First-principles data

According to LDA, the (10-10) surface of Li3YAs2 (P-3m1) (10.9 Å film) has an IP of 4.04 eV.
According to BEEF-vdW, neutral lithium at an interstitial site in cubic NaSrAs (F4̄3m, no. 216) (24-atom cell) (remark: doubtful) has a M_tot per cell of 0.334 μ_B and a maximum site-projected spin moment of 0.012 μ_B.
At the MACE-MPA-0 (machine-learned potential) level, orthorhombic TaW₃Se₈ (Pmm2, no. 25) (remark: doubtful: it includes the strain energy of another functional's geometry) shows a heat of formation of -0.62 eV/atom.
At the r²SCAN level, the (101) surface of Na2PdH4 (I4/mmm) (12.3 Å film) shows a computed bandgap energy of 2.81 eV.
According to HSE06, a silicon dopant on a carbon site (next to 6 Zr) in trigonal YZr₃C₂S₂ (P3m1, no. 156) (1 in 8) has a substitution energy of 1.91 eV.
According to HSE06, neutral antisite phosphorus on the nickel sublattice in tetragonal NiSiP₂ (P4̄m2, no. 115) (32-atom cell) has an electronic density of states near the Fermi level (within about 0.4 eV) of 0.210 states/eV per atom.
At the optPBE-vdW level, monoclinic TiAl₂Cl₈ (C2/c, no. 15) shows a maximum site-projected spin moment of 1.595 μ_B.
At the PBEsol level, tetragonal MnPt₂Al (P4/mmm, no. 123) (remark: not the ground state) shows a c12 of 101.7 GPa, a c13 of 162.4 GPa, a c33 of 272.4 GPa, a c44 of 98.14 GPa, a maximum site-projected spin moment of 3.869 μ_B and a ν_VRH of 0.315.
At the r²SCAN level, a nickel dopant on a tin site in D019 Ti₃Sn (P6₃/mmc, no. 194) (1 in 6) shows a substitution energy of 1.48 eV.
At the HSE06 level, the (010) surface of BiSO3F (P21/m) (7.1 Å film) shows a computed minimum direct energy gap of 4.411 eV.
According to r²SCAN, a titanium dopant on a scandium site (site 1 of 3) in rhombohedral scandium(III) sulfide (R3̄, no. 148) (1 in 12) has a M_tot per cell of 1 μ_B and a maximum site-projected spin moment of 0.693 μ_B.
At the N12 level, tetragonal MgZnGaAl₂ (I4mm, no. 107) shows an electronic density of states near the Fermi level (within about 0.4 eV) of 0.238 states/eV per atom.
At the HISS level, the (100) tetragonal FrAuI₂Cl surface (I4/mmm, no. 139) (12.2 Å film) shows a computed minimum direct energy gap of 1.891 eV.
At the r2SCAN+D3(BJ) level, orthorhombic CoN₂O₂I (Pnma, no. 62) shows a computed width of the largest electronic gap close to E_F of 1.646 eV and a computed HOMO-LUMO energy gap ΔE_HL of 1.646 eV.
According to PBEsol, a tellurium dopant on a chlorine site (site 2 of 2) in orthorhombic Cs₂ZrI₃Cl₃ (Fmm2, no. 42) (16.7% Te) (remark: doubtful) has a computed width of the largest electronic gap close to E_F of 0.937 eV.
At the PBEsol level, the neutral molybdenum vacancy (site 3 of 4) in triclinic TaW₅Mo₃ (P1̄, no. 2) (36-atom cell) shows an electronic density of states near the Fermi level (within about 0.4 eV) of 0.531 states/eV per atom.
Experimentally, undoped AgGaSe2 (I-42d) has a band gap of 1.8 eV (powder, optical band gap). According to HSE06, Ta substituting for Ag in chalcopyrite AgGaSe2 (I-42d) (1 in 10) has a computed width of the largest electronic gap close to E_F of 1.261 eV.
According to PET-OMat-S (machine-learned potential), tetragonal ScMnS₂ (P4/mmm, no. 123) has a mean atomic volume of 17.4 Å^3/atom.
According to Hartree-Fock, SbScO3 (R3m) has a mean atomic volume of 15.5 Å^3/atom.
According to r²SCAN, hexagonal KBaBi (P6₃/mmc, no. 194) has a mean atomic volume of 41.0 Å^3/atom.
According to SevenNet-0 (machine-learned potential), a neutral platinum interstitial in monoclinic Pt₅PdSe₁₂ (C2/m, no. 12) (36-atom cell, from the pure elements) (remark: doubtful: it includes the strain energy of another functional's geometry) has a ΔE_f of -0.24 eV.
According to OFR2, tetragonal Sr₂InAg₄Ga₃ (P4̄m2, no. 115) has an electronic density of states near the Fermi level (within about 0.4 eV) of 0.504 states/eV per atom.
At the r²SCAN level, rhombohedral Cd₂Zn₃STe₄ (R3m, no. 160) shows a heat of formation of -0.56 eV/atom.
According to PBEsol, the (110) monoclinic Mg₂Cr₂O₇ surface (C2/m, no. 12) (9.9 Å film) has an IP of 4.87 eV.